When Co3 Lu1 Sc1 Ti1 (C2/m) is calculated with MACE-MPA-0 (machine-learned potential), the average volume per atom is 15.2 Å³ per atom.
We ran GGA-PBEsol on Ge8 Pb1 Sn3 (P3m1) and found that its average volume per atom is 27.1 Å³ per atom.
When SBr (Aea2) (at 4 GPa) is calculated with PET-OMat-S+D3(BJ) (machine-learned potential), the average volume per atom is 23.1 Å³ per atom. Experiment gives SBr (Aea2) at ambient pressure a volume of 30.02 Å³/atom (diffraction).
When Ge1 O4 Si1 (Cmmm) is calculated with r2SCAN meta-GGA, the average volume per atom is 8.5 Å³ per atom.
We ran DFT-LDA on C1 Cd1 N2 (I-4m2) and found that its average volume per atom is 15.7 Å³ per atom. When C1 Cd1 N2 (R-3m) is measured, the volume is 13.10 Å³/atom (diffraction).
We ran HSE06 hybrid DFT on Al1 Cu2 Ga1 S4 (I-42m) and found that its average volume per atom is 18.8 Å³ per atom.
When Ir4 Nb1 Pt1 (F-43m) is calculated with HSE06 hybrid DFT, the average volume per atom is 15.5 Å³ per atom.
We ran PET-OMat-S (machine-learned potential) on As2 Ba1 Ca1 Zn1 (Cmc2_1) and found that its average volume per atom is 27.4 Å³ per atom.
We ran r2SCAN+D3(BJ) on Ag3 Al3 Pd1 (I4mm) and found that its average volume per atom is 15.5 Å³ per atom.
When F3 Ga1 V1 (Pm-3m) is calculated with SevenNet-0 (machine-learned potential), the average volume per atom is 14.9 Å³ per atom.
When TiMo3S2Se6 (P3m1) is calculated with HSE06+D3(BJ), the average volume per atom is 18.6 Å³ per atom.
We ran HSE06 hybrid DFT on rutile TiO2 and found that its average volume per atom is 10.3 Å³ per atom. Experimentally, it has a volume of 10.41 Å³/atom (diffraction).
When ZnRu2B2 (P4/mbm) is calculated with r2SCAN+SOC, the average volume per atom is 10.2 Å³ per atom.
When VWS2Te2 (P-6m2) is calculated with rVV10, the average volume per atom is 21.8 Å³ per atom.
We ran SevenNet-l3i5 (machine-learned potential) on Au1 Cl1 Cs2 (P4/mmm) and found that its average volume per atom is 40.3 Å³ per atom.
We ran HSE06 hybrid DFT on Ba1 Ca1 O6 Sn1 Ti1 (F-43m) and found that its average volume per atom is 12.7 Å³ per atom.
When Ti3Au (Cmcm) is calculated with HSE06 hybrid DFT, the average volume per atom is 16.9 Å³ per atom. Experimentally, Ti3Au (Pm-3m) has a volume of 17.83 Å³/atom (diffraction).
We ran GGA-PBEsol on O6 Pt1 Sr1 W1 (P312) and found that its average volume per atom is 14.1 Å³ per atom.
We ran PBEsol+D3(BJ) on TeSe2 (C2/m) (-1.5% biaxial strain in the (100) plane) and found that its average volume per atom is 28.2 Å³ per atom.
When Mg3 Se1 Te3 Zn1 (Pm) is calculated with HSE03, the average volume per atom is 30.8 Å³ per atom.
We ran HSE06 hybrid DFT on SrCaNb2B8 (Immm) and found that its average volume per atom is 10.7 Å³ per atom.
We ran r2SCAN meta-GGA on Al1 Ga1 O8 Ta2 (Cm) and found that its average volume per atom is 12.1 Å³ per atom.
When Mg2Zn3S4Se (R3m) is calculated with HSE06 hybrid DFT, the average volume per atom is 21.7 Å³ per atom.
When Nb3TiCN2 (Immm) is calculated with r2SCAN+rVV10, the average volume per atom is 11.9 Å³ per atom.